Simulation summary

With r2SCAN, we obtain for ordered Hf₀.₅Zr₀.₅O₂ (space group R-3m) a theoretical minimum direct band gap of 4.144 eV.
With PET-OMat-S (machine-learned potential), we obtain for RuMn₂Pd (space group P4/mmm) (remark: doubtful: it relaxed to a cell whose proportions differ from the given one's by over 8%) a bulk modulus B0 of 155 GPa.
Calculations on omega-Ta with SCAN yield a volume of 18 Å3/atom. Experiment gives Ta (P-421m) a volume of 18.41 Å³/atom (diffraction).
With PBE+U, we obtain for Li6MnCl8 (space group Fm-3m) a net magnetic moment μ of 0.3 μB per atom.
With PBEsol, we obtain for MgZn5Te6 (space group R3) an average electron effective mass of 0.10 m₀.
With PBEsol, we obtain for Cd₃PAs (space group P-6m2) an average DOS within approximately ±0.2 eV of the Fermi level of 0.097 states/eV per atom.
With rigid-ion Morse (force field), we obtain for Cu2O (space group Pn-3m) (+2.4% biaxial strain in the (110) plane, other dimensions held) a lowest Γ-point phonon frequency excluding acoustic modes (imaginary reported as negative) of 53.95 cm-1.
Calculations on RbBiZr₂O₆ (space group P4/mmm) with PBE yield a volume of 15 Å3/atom.
With PBE, we obtain for Ag3NbS4 (space group P-43m) a theoretical minimum direct band gap of 1.945 eV.
Calculations on Mn₂CoGaN (space group P4/mmm) with PBEsol yield an average DOS within approximately ±0.2 eV of the Fermi level of 0.860 states/eV per atom, a spin polarization around the Fermi energy of 5.72 % and a largest atomic spin magnetic moment of 1.465 μ_B.
Calculations on a nanosheet of TaNbMo₂Se₈ with PBE yield a unit cell dimension a of 6.809 Å, a lattice parameter b of 11.81 Å, an average nearest-neighbor distance of 2.567 Å, a thickness d from the bottommost to the topmost atom of 3.364 Å, a shortest bond length from Se to its first coordination sphere of 2.560 Å and a distance from Se to its farthest first-shell neighbor of 2.608 Å.
Calculations on Ba₂TiSnO₆ (space group P4/mmm) (+2% strain applied along the [100] axis) with PET-OMAD-S+D3(BJ) (machine-learned potential) yield a volume of 13 Å3/atom.
Calculations on Hg2AsF (space group R-3m) (at 10 GPa) with PBE yield a theoretical bandgap of 0.0 eV.
Calculations on InTe (space group P-6m2) (-1.5% biaxial strain in the (0001) plane) with PBE+D3(BJ) yield a volume of 34 Å3/atom. When unstrained InTe (Fm-3m) is measured, the volume is 29.22 Å³/atom (diffraction).
With LDA, we obtain for a nanosheet of ZrSe₂ a conduction band minimum below the vacuum level of 5.4 eV.
Calculations on cubic PbHfO3 (space group Pm-3m) with HSE03 yield a theoretical minimum direct band gap of 3.339 eV. When PbHfO3 (perovskite, Pbam) is measured, the band gap is 3.4 eV (optical measurement).
Calculations on Co₉Cu (space group Amm2) with PBE yield a net magnetic moment μ of 1.5 μB per atom.
With PET-OMat-S (machine-learned potential), we obtain for Li₂TaNbO₆ (space group R-3) (5 GPa) a volume of 11 Å3/atom.
With GLLB-SC, we obtain for ordered Si₀.₂₅Ge₀.₇₅O₂ (space group C2) (+2% uniaxial deformation along [010], cell otherwise fixed) an average electron effective mass of 0.57 m₀.
With rev-vdW-DF2, we obtain for ordered Sn₀.₅Ge₀.₅O (space group Cmc2₁) (1 GPa) an average electron effective mass of 0.39 m₀.
Calculations on CrFeSe2 (space group P-4m2) with LDA yield a theoretical bandgap of 0.0 eV.
Calculations on HfCrN (space group Cmmm) (shear strain of +3.38% between the [100] and [001] directions) with r2SCAN yield an average DOS within approximately ±0.2 eV of the Fermi level of 0.623 states/eV per atom, a spin polarization around the Fermi energy of 15.52 % and a largest atomic spin magnetic moment of 1.938 μ_B.
With r2SCAN, we obtain for Ta₆CN₅ (space group P2/m) an average DOS within approximately ±0.4 eV of the Fermi level of 0.362 states/eV per atom.
With PBE, we obtain for MnFePtNi (space group P4mm) (remark: not the ground state) a net magnetic moment μ of 1.9 μB per atom.